Relaxed structures from a DFT study of interstitial Cr in GeAsSe (Pnna)

They can include metastable forms and reference structures, such as a clean host or a free molecule. Learned potentials proposed many of the starting structures, and made any amorphous part.

A periodic cell (As16CrGe16Se16, charge +6), relaxed in DD-RSH-CAM with forces of up to 0.13 eV/Å left:
49
Lattice="10.1717 0 0 0 10.1885 0 0 0 11.9088" pbc="T T T"
Cr 3.842 0.063 0.195
Se 5.29 8.665 1.248
Se 2.239 1.401 1.313
Se 0.491 8.407 1.293
Se 7.115 1.561 1.372
As 9.765 4.092 1.492
As 2.965 5.777 1.529
As 8.053 5.83 1.462
As 4.728 4.054 1.669
Ge 9.167 7.468 2.901
Ge 1.221 9.997 2.854
Ge 6.34 10.121 2.877
Ge 8.646 2.486 2.968
Ge 3.911 7.513 3.007
Ge 3.647 2.414 3.126
Ge 1.222 4.951 3.104
Ge 6.44 5.034 3.142
As 8.034 9.127 4.337
As 9.723 0.777 4.375
As 4.649 0.689 4.523
Se 5.586 6.782 4.491
As 2.861 9.164 4.475
Se 2.003 3.267 4.571
Se 0.362 6.534 4.607
Se 7.291 3.458 4.657
Se 4.563 3.524 7.333
Se 9.875 3.666 7.277
Se 8.115 6.846 7.318
Se 2.979 6.882 7.335
As 7.303 0.933 7.467
As 2.104 1.032 7.505
As 5.549 9.371 7.46
As 0.33 9.513 7.536
Ge 6.332 2.814 8.649
Ge 3.81 5.225 8.819
Ge 8.924 5.194 8.794
Ge 1.298 7.645 8.752
Ge 3.812 0.06 8.954
Ge 1.008 2.668 8.99
Ge 6.65 7.746 8.952
Ge 8.847 0.166 9.211
As 7.207 4.297 10.384
As 2.131 4.376 10.413
As 0.396 6.094 10.423
As 5.514 6.06 10.352
Se 4.649 1.587 10.63
Se 3.093 8.651 10.601
Se 8.033 8.697 10.642
Se 9.739 1.773 10.656

A periodic cell (As16CrGe16Se16, charge +6), relaxed in DD-RSH-CAM:
49
Lattice="10.1717 0 0 0 10.1885 0 0 0 11.9088" pbc="T T T"
Cr 4.488 0.152 0.199
Se 0.418 8.454 1.24
Se 2.39 1.422 1.329
Se 6.924 1.445 1.393
As 9.681 4.097 1.511
Se 5.437 8.363 1.504
As 2.903 5.741 1.626
As 7.988 5.864 1.565
As 4.683 4.099 1.896
Ge 1.207 10.081 2.725
Ge 8.547 2.446 2.921
Ge 9.153 7.538 2.92
Ge 6.323 10 3.014
Ge 3.906 7.405 3.121
Ge 3.576 2.369 3.213
Ge 1.161 4.876 3.168
Ge 6.448 5.085 3.32
As 9.75 0.832 4.311
As 2.766 9.143 4.402
As 8.107 9.164 4.444
As 4.593 0.631 4.599
Se 0.425 6.611 4.584
Se 1.978 3.278 4.698
Se 7.238 3.35 4.675
Se 5.443 6.647 4.759
Se 2.835 6.833 7.098
Se 4.84 3.594 7.153
Se 8.168 6.791 7.248
As 5.765 9.661 7.247
As 1.999 0.929 7.368
Se 9.539 3.419 7.449
As 0.287 9.341 7.537
As 7.494 1.204 7.814
Ge 3.697 5.155 8.464
Ge 3.875 0.119 8.721
Ge 6.683 7.897 8.707
Ge 8.856 5.229 8.879
Ge 1.496 7.693 8.856
Ge 1.037 2.562 8.972
Ge 6.157 2.867 8.988
Ge 9.039 0.04 9.361
As 5.362 6.241 9.918
As 2.175 4.34 10.228
Se 4.338 1.897 10.271
Se 3.323 8.592 10.308
As 0.455 6.075 10.375
As 7.066 4.569 10.495
Se 7.787 8.736 10.655
Se 10.041 1.572 10.799

A periodic cell (As16CrGe16Se16, charge +3, net moment 1 μB), relaxed in DD-RSH-CAM:
49
Lattice="10.1717 0 0 0 10.1885 0 0 0 11.9088" pbc="T T T"
Cr 3.784 0.009 0.206
Se 7.163 1.57 1.317
Se 0.48 8.565 1.285
Se 5.326 8.618 1.309
Se 2.272 1.566 1.389
As 9.783 4.16 1.547
As 8.089 5.91 1.494
As 4.727 4.194 1.606
As 2.953 5.874 1.562
Ge 9.207 7.576 2.908
Ge 1.256 10.121 2.864
Ge 6.353 10.186 2.855
Ge 8.605 2.535 2.953
Ge 3.717 2.57 3.133
Ge 6.42 5.11 3.141
Ge 3.919 7.555 3.064
Ge 1.258 5.03 3.16
As 8.059 9.224 4.338
As 9.72 0.867 4.373
As 4.708 0.806 4.509
As 2.905 9.278 4.482
Se 2.107 3.394 4.631
Se 7.261 3.509 4.638
Se 0.398 6.66 4.618
Se 5.551 6.775 4.571
Se 4.663 3.465 7.337
Se 9.783 3.521 7.294
Se 2.928 6.743 7.314
Se 7.996 6.695 7.273
As 2.045 0.928 7.445
As 5.599 9.344 7.42
As 7.31 0.927 7.531
As 0.328 9.343 7.52
Ge 3.796 5.118 8.795
Ge 8.882 5.116 8.764
Ge 3.818 0.021 8.858
Ge 6.238 2.65 8.88
Ge 1.38 7.604 8.855
Ge 6.604 7.664 8.925
Ge 1.01 2.586 8.965
Ge 8.899 0.031 9.187
As 2.097 4.286 10.384
As 7.203 4.285 10.417
As 0.361 6.006 10.393
As 5.475 6.008 10.354
Se 3.218 8.497 10.432
Se 4.418 1.704 10.481
Se 9.816 1.622 10.648
Se 7.959 8.623 10.619

A periodic cell (As16CrGe16Se16, charge +4, net moment 2 μB), relaxed in DD-RSH-CAM:
49
Lattice="10.1717 0 0 0 10.1885 0 0 0 11.9088" pbc="T T T"
Cr 4.786 1.286 1.015
Se 7.386 1.284 1.265
Se 0.467 8.557 1.277
Se 5.29 8.779 1.254
Se 2.249 1.663 1.497
As 9.806 4.143 1.549
As 2.972 5.778 1.504
As 8.094 5.884 1.502
As 4.7 4.065 1.775
Ge 1.291 10.113 2.84
Ge 3.962 7.585 2.903
Ge 9.204 7.577 2.906
Ge 6.434 10.032 2.934
Ge 8.652 2.501 2.964
Ge 1.265 5.037 3.182
Ge 6.459 5.079 3.165
Ge 3.552 2.578 3.355
As 9.767 0.834 4.386
As 2.92 9.203 4.438
As 8.118 9.163 4.448
As 4.701 0.745 4.533
Se 5.503 6.748 4.51
Se 7.233 3.405 4.613
Se 0.397 6.675 4.617
Se 2.054 3.559 4.846
Se 4.782 3.539 7.224
Se 7.913 6.676 7.228
Se 2.975 6.782 7.164
Se 9.508 3.364 7.338
As 2.088 0.901 7.408
As 0.363 9.322 7.437
As 5.563 9.415 7.454
As 7.307 0.943 7.839
Ge 3.855 5.185 8.633
Ge 8.815 5.147 8.755
Ge 1.523 7.67 8.822
Ge 0.976 2.543 8.869
Ge 6.579 7.691 8.909
Ge 3.772 0.008 8.971
Ge 6.129 2.732 9
Ge 9.073 10.106 9.255
As 2.094 4.309 10.134
As 0.371 6.05 10.258
As 5.387 6.081 10.334
Se 4.361 1.852 10.384
As 7.154 4.397 10.451
Se 2.889 8.665 10.51
Se 8.008 8.547 10.634
Se 9.927 1.569 10.669

A periodic cell (As16CrGe16Se16, charge +3, net moment 5 μB), relaxed in DD-RSH-CAM:
49
Lattice="10.1717 0 0 0 10.1885 0 0 0 11.9088" pbc="T T T"
Cr 2.603 10.161 0.043
Se 4.926 8.956 1.149
Se 7.161 1.702 1.263
As 8.108 5.938 1.448
Se 0.46 8.721 1.4
As 4.634 4.23 1.605
As 9.819 4.196 1.577
As 2.892 5.949 1.574
Se 1.991 1.799 1.699
Ge 6.174 0.122 2.687
Ge 9.1 7.634 2.914
Ge 3.898 7.72 2.947
Ge 8.573 2.588 2.958
Ge 1.144 0.053 3.103
Ge 6.378 5.184 3.053
Ge 3.642 2.691 3.236
Ge 1.234 5.128 3.22
As 7.815 9.263 4.227
Se 5.561 6.911 4.433
As 4.694 0.902 4.507
As 9.483 0.886 4.482
As 2.923 9.335 4.54
Se 7.23 3.633 4.606
Se 0.306 6.764 4.631
Se 2.174 3.655 4.801
Se 2.999 6.561 7.08
As 2.191 0.828 7.309
Se 4.883 3.422 7.273
Se 8.086 6.554 7.281
As 0.429 9.252 7.391
As 5.873 9.383 7.367
Se 9.583 3.153 7.498
As 7.542 0.968 7.974
Ge 3.903 5.063 8.658
Ge 1.527 7.481 8.66
Ge 3.987 10.156 8.768
Ge 1.212 2.408 8.938
Ge 8.889 5.004 8.853
Ge 6.729 7.625 8.904
Ge 6.149 2.645 9.098
Ge 9.252 9.965 9.326
Se 3.171 8.405 10.193
As 2.233 4.2 10.274
As 0.5 5.928 10.27
As 5.458 6.048 10.31
Se 4.612 1.48 10.501
As 7.179 4.33 10.528
Se 8.107 8.457 10.682
Se 0.26 1.204 10.803

A periodic cell (As16CrGe16Se16, net moment 4 μB), relaxed in DD-RSH-CAM:
49
Lattice="10.1717 0 0 0 10.1885 0 0 0 11.9088" pbc="T T T"
Se 7.423 1.475 0.995
Cr 4.865 1.323 1.076
Se 0.447 8.562 1.289
As 8.138 5.858 1.415
Se 2.292 1.585 1.534
As 9.865 4.129 1.533
As 4.631 4.191 1.545
As 2.938 5.938 1.5
Se 5.329 8.889 1.461
Ge 8.611 2.452 2.804
Ge 9.122 7.599 2.866
Ge 1.3 10.083 2.881
Ge 6.391 5.065 2.977
Ge 3.979 7.623 2.979
Ge 6.236 0.156 3.212
Ge 1.301 5.059 3.157
Ge 3.789 2.477 3.363
As 9.727 0.863 4.324
As 8.071 9.2 4.422
Se 7.188 3.4 4.451
Se 5.551 6.671 4.485
Se 0.259 6.619 4.587
As 2.749 9.036 4.558
Se 2.224 3.617 4.754
As 4.461 0.537 4.974
Se 9.73 3.539 7.242
Se 4.818 3.623 7.229
Se 2.975 6.727 7.268
Se 7.94 6.741 7.337
As 2.054 0.887 7.415
As 7.255 0.9 7.524
As 0.342 9.297 7.486
As 5.531 9.325 7.454
Ge 3.857 5.134 8.768
Ge 8.865 5.125 8.76
Ge 3.761 0 8.945
Ge 1.011 2.582 8.859
Ge 6.178 2.628 8.89
Ge 1.511 7.657 8.888
Ge 6.551 7.685 9.047
Ge 8.899 10.187 9.142
As 2.113 4.252 10.286
As 0.404 6 10.305
Se 4.472 1.78 10.369
As 7.233 4.24 10.408
As 5.479 5.944 10.447
Se 2.933 8.651 10.52
Se 9.834 1.638 10.555
Se 8.034 8.627 10.671

A periodic cell (As16CrGe16Se16, charge -2, net moment 4 μB), relaxed in DD-RSH-CAM with forces of up to 0.11 eV/Å left:
49
Lattice="10.1717 0 0 0 10.1885 0 0 0 11.9088" pbc="T T T"
Se 6.963 2.239 0.689
Cr 4.674 1.408 1.079
As 4.573 4.265 1.23
As 8.223 5.786 1.441
As 2.849 6.005 1.447
Se 5.381 9.04 1.435
Se 0.265 8.687 1.455
As 9.816 3.955 1.63
Se 2.121 1.585 1.733
Ge 8.325 2.071 2.759
Ge 6.343 4.953 2.794
Ge 3.995 7.672 2.869
Ge 9.063 7.512 3.004
Ge 1.302 5.01 3.114
Ge 1.175 10.076 3.147
Ge 6.443 0.175 3.258
Ge 3.839 2.487 3.346
Se 5.53 6.599 4.318
Se 7.093 3.403 4.4
Se 0.359 6.579 4.609
As 2.869 9.029 4.571
As 9.597 0.66 4.696
As 7.972 8.973 4.66
Se 2.456 3.779 4.771
As 4.542 0.59 4.877
Se 9.816 3.549 7.198
Se 8.068 6.817 7.246
Se 4.897 3.672 7.276
As 2.082 0.859 7.374
Se 3.036 6.741 7.374
As 0.405 9.255 7.423
As 5.556 9.316 7.423
As 7.26 0.91 7.501
Ge 8.918 5.156 8.697
Ge 1.051 2.556 8.829
Ge 6.229 2.624 8.932
Ge 3.897 5.117 8.855
Ge 3.78 10.167 8.926
Ge 6.595 7.644 8.966
Ge 1.527 7.671 8.983
Ge 8.938 10.167 9.052
Se 4.452 1.781 10.331
As 2.14 4.19 10.323
As 0.438 5.943 10.332
As 7.344 4.247 10.418
Se 9.834 1.614 10.5
As 5.562 5.936 10.493
Se 8.064 8.626 10.595
Se 3.012 8.668 10.581

A periodic cell (As16CrGe16Se16, charge -3, net moment 5 μB), relaxed in DD-RSH-CAM:
49
Lattice="10.1717 0 0 0 10.1885 0 0 0 11.9088" pbc="T T T"
Se 6.905 2.277 0.692
Cr 4.57 1.446 1.014
As 4.543 4.399 1.024
As 2.838 6.16 1.343
As 8.261 5.794 1.419
Se 0.208 8.726 1.469
Se 5.431 9.05 1.459
As 9.804 3.925 1.668
Se 2.061 1.592 1.758
Ge 6.296 4.979 2.661
Ge 8.212 2.022 2.804
Ge 4.006 7.721 2.849
Ge 1.388 5.023 3.009
Ge 9.084 7.488 3.022
Ge 1.165 10.09 3.16
Ge 6.42 0.133 3.336
Ge 3.98 2.46 3.323
Se 6.934 3.435 4.338
Se 5.52 6.578 4.26
Se 0.45 6.554 4.558
As 2.861 9.017 4.583
As 9.572 0.647 4.721
Se 2.584 3.844 4.677
As 7.983 8.934 4.677
As 4.527 0.584 4.948
Se 9.824 3.571 7.226
Se 8.12 6.865 7.215
As 2.075 0.873 7.373
Se 4.926 3.721 7.373
As 0.419 9.249 7.414
As 5.591 9.335 7.363
As 7.281 0.932 7.48
Se 3.089 6.685 7.472
Ge 8.89 5.2 8.695
Ge 1.033 2.544 8.852
Ge 6.509 7.575 8.948
Ge 3.803 10.138 8.87
Ge 6.268 2.6 8.972
Ge 3.919 5.096 9.027
Ge 1.537 7.67 9.008
Ge 8.918 10.115 9.032
Se 4.453 1.745 10.305
As 2.078 4.171 10.389
As 0.41 5.955 10.351
Se 9.829 1.545 10.493
As 7.397 4.211 10.454
Se 8.061 8.572 10.563
Se 3.063 8.674 10.578
As 5.574 5.845 10.734

A periodic cell (As16CrGe16Se16, charge -1, net moment 3 μB), relaxed in DD-RSH-CAM:
49
Lattice="10.1717 0 0 0 10.1885 0 0 0 11.9088" pbc="T T T"
Se 7.098 2.104 0.706
Cr 4.734 1.349 1.014
As 4.58 4.26 1.298
Se 0.329 8.561 1.388
As 8.245 5.687 1.476
As 2.842 5.966 1.462
Se 5.415 9.029 1.484
Se 2.17 1.557 1.638
As 9.771 3.818 1.78
Ge 8.118 2.057 2.882
Ge 6.321 4.995 2.86
Ge 3.976 7.663 2.885
Ge 9.134 7.436 2.982
Ge 1.207 10.049 3.003
Ge 1.313 4.941 3.164
Ge 3.892 2.462 3.3
Ge 6.428 0.081 3.373
Se 5.525 6.648 4.361
As 9.588 0.694 4.462
Se 6.958 3.417 4.49
Se 0.406 6.552 4.632
As 8.074 8.926 4.629
As 2.82 9.035 4.552
Se 2.506 3.699 4.765
As 4.516 0.571 4.912
Se 9.799 3.568 7.183
Se 4.88 3.7 7.252
Se 3.046 6.773 7.317
Se 8.035 6.825 7.271
As 2.074 0.894 7.375
As 5.561 9.353 7.44
As 7.269 0.938 7.519
As 0.378 9.298 7.475
Ge 8.909 5.166 8.685
Ge 1.049 2.601 8.821
Ge 3.904 5.168 8.82
Ge 3.776 0.021 8.917
Ge 6.214 2.665 8.911
Ge 1.544 7.687 8.917
Ge 6.605 7.699 8.998
Ge 8.932 0.031 9.111
Se 4.429 1.837 10.316
As 2.126 4.265 10.287
As 0.418 6.015 10.289
As 7.322 4.287 10.39
Se 9.852 1.681 10.517
As 5.556 5.986 10.469
Se 2.968 8.703 10.54
Se 8.058 8.67 10.639
